Simulation summary

According to DFT-PBEsol, Al2As4In4PSb in P1 has a volume of 26.7 Å³/atom.

At the revPBE level, a neutral Be vacancy (VBe) in Be4O7Te in F-43m (48-atom cell) shows a total magnetic moment per cell of 1.998 μB and a highest spin moment of any atom of 0.181 μB.

According to DFT-PBEsol, Ge2PbSi20Sn in P1 has a volume of 21.4 Å³/atom.

At the DFT-PBEsol level, Cd3Hg3Se2Te4 in P1 shows a theoretical ε(lowest unoccupied) − ε(highest occupied) of 0.000 eV.

According to r2SCAN+D3(BJ), a neutral Be vacancy in BeBr2 in Ibam (30-atom cell) has a total magnetic moment per cell of 2 μB and a highest spin moment of any atom of 0.427 μB.

At the DFT-PBEsol level, a two-dimensional structure of ordered ZrSTe0.75Se0.25 shows a workfunction of 5.11 eV.

At the rVV10 level, a sheet of α-SnO in P4/nmm (3 layers) shows a theoretical band-gap energy of 0.50 eV. Measurements on SnO (P4/nmm) find an optical gap of 4.2 eV (nanostructure, 1 layer, electron energy-loss onset).

At the r2SCAN+rVV10 level, In substituting for Cd (next to 3 S and 1 Te) in Cd2MgZnS3Te in Pm (1 in 8) (remark: doubtful: it includes the strain energy of another functional's geometry) shows a substitution energy of 1.25 eV.

At the DFT-PBE level, the (11-20) surface of ScInAlN3 in P3m1 (7.9 Å film) shows an E_vac − E_CBM of 3.75 eV.

At the DFT-PBE level, alpha′-Ga2S3 in Cc shows an average nearest-neighbor distance around S (CN = 2) of 2.323 Å.

At the DFT-PBEsol level, WC-type NbN in P-6m2 shows a lattice parameter along the a axis of 2.929 Å, a c lattice constant of 2.851 Å, a volumetric mass density of 8.380 g/cc, an average nearest-neighbor distance of 2.212 Å and a shortest interatomic distance d_min of 2.212 Å. Measurements on it find a = 2.95 Å (WC type, Nb-rich limit of homogeneity range). Measurements on NbN (δ, cubic, Fm-3m) find a density of 8.3 g/cm³.

At the DFT-PBEsol level, ordered Mg0.25Hg0.25Cd0.5Te in I-4 shows an electron effective mass m* of 0.06 m0.

According to DFT-PBEsol, TiVS2Se2 in P3m1 has a DOS within ~0.4 eV of EF of 0.478 states/eV per atom, a spin polarization around the Fermi energy of -7.86 % and a highest spin moment of any atom of 0.798 μB.

According to DFT-r2SCAN, BeCdP4Sn2 in I-4 has a lattice parameter along the a axis of 5.641 Å and a c lattice constant of 11.34 Å.

At the DFT-r2SCAN level, the GaN (10-10) surface (8.3 Å film) shows an E_vac − E_VBM of 5.88 eV. In the lab, GaN (P63mc) shows an ionisation energy of 7.5 eV (p-type; sum of electron affinity and band gap).

At the WC level, the L12 LaPb3 (111) surface (11.5 Å film) (remark: doubtful) shows a DOS within ~0.2 eV of EF of 0.803 states/eV per atom.